SrBiI (I4/mmm) by PBEsol => average volume per atom 34.1 A^3/atom
Aurivillius-phase barium bismuth tantalate (No. 139) by r2SCAN => average volume per atom 13.7 A^3/atom; vs expt.: volume = 14.09 Å³/atom (diffraction)
AcKPo2 (No. 156) by r2SCAN+rVV10 => ρ_calc 5.80 g/cc, cohesion energy 3.80 eV atom⁻¹
PtSnZn (No. 216) by PBEsol => formation energy -0.44 eV atom⁻¹
boron thiophosphate (No. 23) by r2SCAN+rVV10 => average volume per atom 21.7 A^3/atom; vs expt.: volume = 22.15 Å³/atom (diffraction)
GaO6Pb2Ta (No. 146) by HSE06 => calculated energy band gap 4.01 eV
AgB2Li (No. 160) by PBEsol => magnetic moment per atom 0.00 Bohr magnetons per atom
Al2CuRh (No. 123) by r2SCAN => magnetic moment per atom 0.00 Bohr magnetons per atom
cubic silver niobate by a calculation of effective masses (r2SCAN on HSE06's structure, without spin-orbit coupling) => mean hole effective mass m_h* 1.84 m_0, conduction-band density of states effective mass 1.78 m_0, smallest principal value of the conduction-band effective mass tensor 0.44 m_0, maximum directional electron effective mass 0.44 m_0, energy separation to the next conduction band at the CBM 2.62 eV, hole density-of-states effective mass 3.97 m_0
thallium hexachloroplatinate (No. 225) by r2SCAN+rVV10 => ρ_calc 5.95 g/cc, formation energy with respect to competing phases -126 meV per atom, cohesion energy 3.12 eV atom⁻¹; vs expt.: density = 5.76 g/cm³ (290 K)
BaCu4Sb2 (No. 166) by r2SCAN => ρ_calc 7.34 g/cc, cohesion energy 3.55 eV atom⁻¹, Fermi-level density of states 0.341 per eV per atom
BrGaSe (No. 62) by r2SCAN+rVV10 (remark: or more) => effective hole mass m_h* along the direction of largest mass 50 m_0
LaO6SbTi (No. 149) by r2SCAN => ρ_calc 5.48 g/cc, formation energy with respect to competing phases 8 meV per atom, cohesion energy 5.98 eV atom⁻¹
NaAgPb5 (P4/mmm) by linear response in PBEsol => total EPC strength 0.57
Ba2CsNb3O10 (No. 123) by r2SCAN => CBM effective mass 0.46 m_0
Li8O6Th (No. 148) by HSE06 => calculated minimum vertical gap between the valence and conduction bands 6.33 eV
sodium bismuthate (No. 62) by r2SCAN => bulk modulus B_0 104 GPa
europium(III) chloride (No. 176) by r2SCAN+rVV10 => magnetic moment per atom 1.50 Bohr magnetons per atom
Fe7N2Sn (No. 121) by r2SCAN => ρ_calc 7.72 g/cc, formation energy with respect to competing phases 103 meV per atom, cohesion energy 4.52 eV atom⁻¹, Fermi-level density of states 0.32 per eV per atom
AsCuGeZr (No. 129) by r2SCAN => formation energy -0.66 eV atom⁻¹
PdAu3Tl2Sb2 (Pm) by PBEsol => magnetic moment per atom 0.00 Bohr magnetons per atom
As5Au2Ca5Pt3 (No. 187) by r2SCAN+rVV10 => ρ_calc 7.99 g/cc, formation energy with respect to competing phases 29 meV per atom, cohesion energy 4.53 eV atom⁻¹, Fermi-level density of states 0.46 per eV per atom
trititanium pentoxide (No. 12) by r2SCAN, from the Fermi surface => mean plasma frequency 2.49 eV
BiCsMg2Te (No. 107) by at 0 K, r2SCAN+rVV10 => maximum clamped Pockels coefficient r^S 2.69 pm/V, max. n³r^S 33.9 pm/V, clamped n³r/ε in the optimal direction (ε parallel to the applied field) 3.76 pm/V